Computed values

1. Ba3 Nb2 O18 P4 [No. 2]: r2SCAN+rVV10 incompressibility 50 GPa
2. T2-MgAl2C2 [P-3m1]: r2SCAN+rVV10 incompressibility 145 GPa
3. Cu1 Mn1 S2 Tl1 [No. 119]: r2SCAN incompressibility 43 GPa
4. Fe1 La1 Si1 [No. 129], NM calculation: r2SCAN incompressibility 56 GPa
5. CsLiSO₃·2H₂O [No. 8]: r2SCAN incompressibility 27 GPa
6. Se1 Te1 Y2 [No. 160]: r2SCAN incompressibility 74 GPa
7. La1 Pt2 Si2 [No. 129]: r2SCAN incompressibility 152 GPa
8. Eu2MgH6 [P-3m1]: r2SCAN incompressibility 52 GPa
9. Fe6 Sn6 Zr1 [No. 191]: r2SCAN incompressibility 115 GPa
10. Al1 Mg1 O4 Sc1 [No. 160]: r2SCAN incompressibility 180 GPa [expt.: Al1 Mg1 O4 Sc1 (rhombohedral YbFe2O4-type layered, R-3m): bulk modulus = 143 GPa (300 K, high-pressure synchrotron powder XRD)]
11. Au1 O4 P1 [No. 15]: r2SCAN incompressibility 33 GPa
12. In1 Sb1 Se1 Zn1 [No. 160]: r2SCAN+rVV10 incompressibility 50 GPa